Computed values

| Crystal | Symmetry | System | Method | Remark | Computed E_g [eV] | experiment |
|---|---|---|---|---|---|---|
| ordered Si0.5Ge0.5 | I-4m2, tetragonal | -0.8% (001) biaxial strain | HSE06@PBE | - | 0.99 | Si0.5Ge0.5 (alloy, amorphous): optical gap 1.45 eV (film, hydrogenated a-Si,Ge:H, about 50 at.% Ge, glow discharge, Tauc plot) |
| HfZrTi2N4 | C2/m | - | r2SCAN+D3(BJ) | - | 0.00 | - |
| Ni3CoGe2Si2 | Pm, monoclinic | +1.5% (001) biaxial strain | PBEsol | - | 0.00 | - |
| ordered AlSe0.75S0.25 | P3m1, trigonal | same cell size and shape as Ga4Se3S | LDA | - | 0.92 | - |
| ordered Sn0.5Si0.25Ge0.25O2 | Pmmm, orthorhombic | +0.5% (001) biaxial strain | HSE06@PBE | - | 2.81 | - |
| Li3N | P6/mmm, hexagonal | -0.5% (0001) biaxial strain | PBEsol | - | 1.09 | unstrained Li3N (P6/mmm): band gap 2.2 eV (300 K) |
| Al2GaN3 | Cmc2_1, orthorhombic | [010]–[100] shear strain: +1.5% | PBE0@PBE | - | 5.42 | Al2GaN3 (alloy, P63mc): band gap 4.87 eV (film, optical transmittance and reflectance) |
| Ga3AlO6 | Cm | +2% uniaxial strain along [010] | revPBE | - | 2.79 | Al0.5Ga1.5O3 (alloy, monoclinic beta, C2/m): band gap 5.15 eV (film, XPS energy loss onset) |
| cubic ZrOS | - | - | PBEsol | - | 2.35 | - |
| Al3AsSb2 | P3m1, trigonal | -3% uniaxial deformation along [11-20] | SCAN | - | 0.33 | - |
| C | - | free-standing 2D crystal, biaxial in-plane strain ε = -1.6% | AM05 | - | 0.00 | - |
| ordered Ga0.5Al1.5BP3 | P31m, trigonal | same cell size and shape as GaB2Al3As6 | LDA | - | 0.86 | - |
| RuNiGa2 | P4/mmm | - | PBEsol | - | 0.00 | - |
| corundum-type In2O3 | R-3c, rhombohedral | - | PBEsol | - | 1.08 | band gap 3.0 eV (corundum type, approximate) |
| MoCaPb2O6 | Fm-3m, cubic | - | PBEsol | - | 1.74 | - |
| BN | P63/mmc | - | GW (G₀W₀@PBEsol) | - | 5.23 | band gap 6.1 eV (h-BN) |
| MnKH3 | Pm-3m, cubic | spins antiparallel between neighbouring (111) planes | PBEsol | - | 0.98 | - |
| Cs4HfSnCl12 | R-3m | - | PBE | - | 3.01 | - |
| wurtzite-derived orthorhombic SnZnN2 | Pna2_1, orthorhombic | - | GLLB-SC | - | 0.73 | - |
| TiSn3S8 | R-3m | - | r2SCAN | - | 0.88 | - |
| ZrSnSe4 | P-3m1 | - | HSE06 | - | 0.78 | - |
| InBa2SbSe5 | Cmc2_1, orthorhombic | +2.25% uniaxial deformation along [001] | PBE0@PBE | - | 2.10 | unstrained InBa2SbSe5 (Cmc21): band gap 1.92 eV (powder) |
| HgMn2Te3 | I-4m2, tetragonal | - | PBEsol | not the ground state | 0.00 | - |
| HfTiGe2Si2 | F222 | -1.2% biaxial strain in the (001) plane | r2SCAN | - | 0.00 | - |
| PbAl2SrO6 | R32, rhombohedral | pressurized to 12 GPa | PBE0 | - | 1.80 | - |
| PbSnHf2O6 | P4/mmm | at 6 GPa | PBEsol | - | 1.97 | - |
| HfGeO4 | P-4m2 | at 20 GPa | PW91 | - | 1.35 | - |
| LuLaO3 | P3m1, trigonal | - | PBE0@PBE | - | 6.79 | LuLaO3 (perovskite, Pnma): optical gap 5.6 eV |
| GeSb2Se2Te2 | - | free-standing 2D crystal | r2SCAN | - | 0.55 | - |
| Al3NiRu2 | Cmmm, orthorhombic | -1.5% (001) biaxial strain | PBE | - | 0.00 | - |
| alpha-B | R-3m | +3% uniaxial strain along [1-100], other dimensions held | LDA | - | 1.52 | unstrained B (phase not stated): band gap 1.55 eV (298 K) |
| GeSn2N4 | P2_1/m, monoclinic | - | HSE06 | - | 1.87 | - |